Simulation summary

When SnCs2F4 (space group #63) is calculated with r2SCAN+rVV10, the net magnetization is 0.00 μ_B/atom. We ran GW (G₀W₀@r2SCAN) on double perovskite CdBa2TeO6 and found that its calculated band-gap energy is 3.35 eV. In the lab, CdBa2TeO6 (I4/m) shows a band gap of 3.3 eV (powder, diffuse reflectance). We ran r2SCAN+rVV10 on SmTeF (space group #129) and found that its atomic volume is 21.3 A^3/atom. When LaLiSb2 (space group #139) is calculated with r2SCAN meta-GGA, the ρ is 5.98 g/cm³, the E_hull (compound itself excluded from the hull) is 14 meV per atom and the DOS at EF is 0.17 per eV per atom.